Cd1 Sn1 Te3 (space group R3m), Sn-site Sb, sublattice concentration 1/7
functional: PBE
substitution energy: 0.21 eV

Ti3CoPd2Ge3 (space group Amm2)
functional: SevenNet-l3i5 (machine-learned potential)
remark: without LO-TO splitting
maximum zone-center phonon frequency (no LO-TO splitting): 268 cm⁻¹

Mg3Zn4S6Se (space group P1)
functional: HSE06
computed largest energy gap near the Fermi level: 3.492 eV
computed energy of the lowest unoccupied state relative to the highest occupied state: 3.492 eV

Bi1 Ge1 Sc1 Te4 (space group R3m), Sc-site Ga, sublattice concentration 1/4
functional: r2SCAN+rVV10
computed largest energy gap near the Fermi level: 0.395 eV
computed energy of the lowest unoccupied state relative to the highest occupied state: 0.395 eV

ordered Ge1.5Si1.5N4 (space group Pm), Si-site Bi (site 1 of 3), sublattice concentration 1/6
functional: PBEsol
remark: doubtful
substitution energy: 7.31 eV

cubic double perovskite strontium zinc tungstate
functional: PET-OMAD-S+D3(BJ) (machine-learned potential)
volume: 12.2 Å3/atom
experiment: volume 12.59 Å³/atom (diffraction)

α-lead difluoride(001) (space group Pnma), film thickness 11.5 Å
functional: r²SCAN
valence band maximum below the vacuum level: 6.60 eV

Mo1 Si8 V1 W2 (space group P-1)
functional: PBEsol
average distance from V to its 10 nearest neighbors: 2.570 Å